orthorhombic potassium palladium thallium phosphide (KPdTlP2) (space group #63); r2SCAN+rVV10; theoretical band gap 0.46 eV
rhombohedral lead cadmium fluoride (PbCdF6) (space group #148); r2SCAN, of the electrons alone, at long wavelengths; refractive index 1.589; birefringence 0.033
monoclinic cesium silver iodide (Cs2Ag3I7) (space group #6); HSE06; theoretical least direct gap 1.48 eV
monoclinic InGaSe2S (space group #9); r2SCAN, of the electrons alone, at long wavelengths; refractive index 2.533; birefringence 0.127
hexagonal zirconium tantalum boride (ZrTaB4) (space group #191); r2SCAN, from the Fermi surface; mean plasma frequency 7.38 eV
trigonal Rb2Al2B2O7 (space group #150), temperature: 300; Boltzmann equation in PET-MAD, on a structure that the potential relaxed and DFT didn't; share of the lattice thermal conductivity that is tunnelling between modes at 300 K by the Boltzmann equation in a learned potential 55 %; share of the heat-carrying phonons' scattering that is by four-phonon collisions at 300 K by the Boltzmann equation in a learned potential 20 %; free path beyond which half of the heat is carried at 300 K by the Boltzmann equation in a learned potential 1.4 nm
rhombohedral bismuth palladium selenide (Bi4PdSe6) (space group #166); rev-vdW-DF2; magnetic moment 0.00 μB per atom
InAlSe2 (space group R3m); r2SCAN+rVV10; formation energy -0.72 eV per atom
tetragonal Ca-Au-Zn compound CaAu4Zn2 (space group #139); PBEsol; ratio of the highest to the lowest resistivity by direction 1.02; phonon-limited resistivity at 300 K along the best direction 13.52 μΩ cm; resistivity at 300 K of a square wire 8 nm wide 30.2 μΩ cm; Drude lifetime of the electrons at 300 K 10.7 fs; plasma energy in PBEsol 5.79 eV; phonon-limited resistivity at 77 K by Ziman's formula 2.88 μΩ cm
CaPt2Si (space group P6222); r2SCAN; width of the hyperbolic range of photon energy 0.00 eV; chroma C* 5; lightness L* 71; redness a* 1; yellowness b* -5; least plasma energy over polarisations 2.61 eV
orthorhombic platinum aluminum boride (Pt5Al2B) (space group #65); PBE; formation energy -0.57 eV per atom
cubic lithium thallium yttrium chloride (LiTl2YCl6) (space group #225); r2SCAN; density 4.41 g/cm³; cohesive energy 3.73 eV/atom; vs experimental value: LiTl2YCl6 (phase not stated): density 4.58 g/cm³ (single crystal, 1% Ce-doped)
orthorhombic PbBiOF3 (space group #25); r2SCAN+rVV10; volume 15.9 Å³ per atom
LiBH4 (space group Cmc21); PBEsol; formation energy -0.32 eV per atom; vs experimental value: LiBH4 (Pnma): formation enthalpy -184.7 kJ/mol (powder, 298.15 K, calorimetry of hydrolysis in aqueous HCl)
tetragonal cesium mercury fluoride (Cs3Hg2F7) (space group #139); DD-r2SCANH with spin-orbit coupling; excess of the least direct gap over the band gap by DD-r2SCANH 1.72 eV
rhombohedral palladium platinum telluride (PdPtTe3) (space group #166); optB86b-vdW; density 9.47 g/cm³; energy above competing phases 8 meV/atom; states at Fermi level 0.36 per eV per atom
tetragonal scandium pyrogermanate (Sc2Ge2O7) (space group #92); HSE06; theoretical least direct gap 5.93 eV
rhombohedral yttrium silver sulfide (YAgS2) (space group #166); HSE06; theoretical band gap 2.99 eV
tetragonal indium bismuthide (InBi) (space group #129), compare: structure; PBEsol; volume in PBEsol 29.25 Å³ per atom; formation energy in PBEsol -0.013 eV per atom; vs experimental value: volume 29.88 Å³/atom (diffraction)
InAl3Se4 (space group R3m); an independent-particle absorption spectrum (r2SCAN+rVV10, shifted to HSE06's gap); birefringence at 589 nm 0.068; refractive index at 589 nm 2.76; theoretical height of the onset of absorption above the band gap 0.92 eV
monoclinic calcium diantimonide (CaSb2) (space group #11); r2SCAN; density 5.34 g/cm³; energy above competing phases 10 meV/atom; cohesive energy 3.11 eV/atom; states at Fermi level 0.17 per eV per atom
BaZn (space group Pm-3m), compare: mixture; BEEF-vdW against the same mixture; energy in BEEF-vdW above the mixture of its competing phases -43 meV per atom
CsSiBr3 (space group R-3m); r2SCAN+rVV10; magnetic moment 0.00 μB per atom
tetragonal Ba3Ni4P4H2 (space group #99); r2SCAN; density 5.38 g/cm³; energy above competing phases 31 meV/atom; cohesive energy 4.11 eV/atom; states at Fermi level 0.54 per eV per atom